First-principles data

Task: estimate the LDA result for Heusler TiCo2Sn (space group Fm-3m).
Answer: density of states N(E) averaged over approximately E_F ± 0.4 eV 0.732 states/eV per atom, spin polarisation of the electronic states near the Fermi level -2.79 % and highest spin magnetic moment among all atomic sites 0.834 Bohr magnetons
As measured, it has an ordered moment of 1.03 μB (for Co, Moment per Co).

Q: What does GFN1-xTB (tight binding) give for AsGa4P2Sb (space group Cm, #8)?
A: The cell volume per atom is 24.3 A^3/atom.

Q: What does PET-OMat-S+D3(BJ) (machine-learned potential) give for a 2D sheet of GaInSSe (bilayer, 180° twist, Se on top of In)?
A: The binding energy per unit area between the two layers is 0.300 J m-2.

Task: estimate the GFN1-xTB (tight binding) result for ordered Si0.5Ge0.5 (space group Pmma, #51) (superlattice with a 4 + 4 repeat).
Answer: cell volume per atom 23.0 A^3/atom

Task: estimate the PBEsol result for CPTaZr (space group P4/mmm, #123).
Answer: density 9.160 g/cc, mean NN distance 2.412 Å, a 3.441 Å, unit-cell parameter c 4.824 Å and avg. distance from P to its 6 NNs 2.426 Å

Task: estimate the r²SCAN result for HfN4Ti2Zr (space group P2/m, #10) (superlattice with a 2 + 2 repeat).
Answer: density 8.122 g/cc, mean NN distance 2.155 Å, a 5.424 Å, b 3.117 Å, unit-cell parameter c 10.35 Å and conventional-cell β 99.92 degrees

Q: What does PET-OMat-S (machine-learned potential) give for Ba2Se3Sr2Te (space group P4/mmm, #123) (superlattice with a 1 + 1 repeat)?
A: The formation energy from the elements is -1.94 eV atom⁻¹.

Q: What does optB86b-vdW give for Mn2Co2SbAs (space group P-4m2) (1 + 1 superlattice) (remark: doubtful: it includes the strain energy of another functional's geometry)?
A: The formation energy from the elements is -0.10 eV atom⁻¹.